Calculated properties

CdAgNaSe2 (P3m1)
functional: HSE06
calculated least direct gap: 0.74 eV

Mo2TaO6 (P42/mnm)
functional: r²SCAN
density: 7.50 g/cm³
energy above competing phases: 56 meV/atom
cohesive energy: 6.41 eV/atom

Mg4Bi2O9 (P-3c1)
functional: G0W0 from r²SCAN, before the exciton
calculated band gap by G0W0, before the exciton: 3.58 eV

CaW2O7 (Cmc21)
functional: r²SCAN
volume: 13.2 Å³/atom

Al2Cu2SeS3 (C2), (11-1)-oriented surface
functional: r²SCAN
surface energy: 0.58 J/m2

YLaO3 (Ibca)
functional: HSE06
calculated band gap: 5.24 eV

ScRbSe2 (R-3m)
functional: r²SCAN
calculated band gap: 1.77 eV

LuScB2O6 (R-3), (10-10)-oriented surface
functional: r²SCAN
surface energy: 1.21 J/m2

VHfO4 (P2/c)
functional: r²SCAN
bulk modulus: 246 GPa

FeMn3Si4 (R3)
functional: r²SCAN+DMFT at 600 K with a fixed double counting
magnetic ions' share of the states at the poorer edge of the gap by DMFT, taken as 0 if there is no gap or a wide band sets it: 0.00 %

KSbP2S6 (P21)
functional: r²SCAN
shear modulus: 9 GPa
Young's modulus: 22 GPa

SnSr2S4 (Ama2)
functional: r²SCAN+rVV10
volume: 26.7 Å³/atom
experiment: volume 26.61 Å³/atom (diffraction)

AlSbO4 (I-4)
functional: r²SCAN
shear modulus: 13 GPa
Young's modulus: 30 GPa

PtFe15 (Pm-3m)
functional: r²SCAN
shear modulus: 67 GPa
Young's modulus: 178 GPa

MgGa2Se4 (I-4)
functional: HSE06
calculated band gap: 2.91 eV
experiment: band gap 2.96 eV (defect chalcopyrite-like, tetragonal, powder, 300 K, UV-Vis-NIR diffuse reflectance)

Li3CrO4 (Pmn21)
functional: r²SCAN+U
bulk modulus: 70 GPa

B20-type MnGe
functional: r²SCAN
bulk modulus: 78 GPa
experiment: bulk modulus 106 GPa (cubic B20, powder, neutron diffraction under pressure)

In2ZnY3 (P4/mmm)
functional: r²SCAN
formation energy: -0.55 eV/atom

Ni2In-type Co2Ge
functional: r²SCAN
density: 9.16 g/cm³
energy above competing phases: 138 meV/atom
cohesive energy: 4.38 eV/atom
states at Fermi level: 0.62 per eV per atom
experiment: density 8.91 g/cm³ (hexagonal)

Ni3B (Pnma), (301) surface, no spin
functional: r²SCAN
surface energy: 2.71 J/m2

AlNb4C2 (P63/mmc)
functional: GGA-PBEsol
shear modulus: 110 GPa
Young's modulus: 280 GPa

Mn3Co2O8 (Pmn21), (001)-oriented surface
functional: r²SCAN
remark: may be polar
surface energy: 0.87 J/m2

Ni2La3O7 (Cmcm)
functional: r²SCAN
bulk modulus: 155 GPa
experiment: bulk modulus 143.6 GPa (bilayer Ruddlesden-Popper (2222), single crystal, high-pressure single-crystal XRD)

Fe2Li2Si4O11 (P-1)
functional: r²SCAN+U
bulk modulus: 85 GPa

Ir3Li (Imm2)
functional: r²SCAN
volume: 13.6 Å³/atom
experiment: volume 13.57 Å³/atom (diffraction)

LiScO2 (P63/mmc)
functional: r²SCAN
formation energy: -3.00 eV/atom

RhZr5 (Cmcm)
functional: r²SCAN
magnetic moment: 0.00 μB/atom

α-AlNaO2
functional: r²SCAN
magnetic moment: 0.00 μB/atom

Ca3PBr3 (Pm-3m)
functional: r²SCAN+rVV10
bulk modulus: 42 GPa

Na2S4O6·2H2O (C2)
functional: the RPA on the volume (on PBEsol's orbitals)
volume by the RPA: 13.32 Å³ per atom

LaPS3 (Pna21)
functional: the RPA on the bulk modulus (on r²SCAN's orbitals)
bulk modulus by the RPA: 60.1 GPa

BiInTe (Pnma)
functional: a fit to the RPA's screening (on r²SCAN's bands)
inverse range of the screening: 1.13 Å⁻¹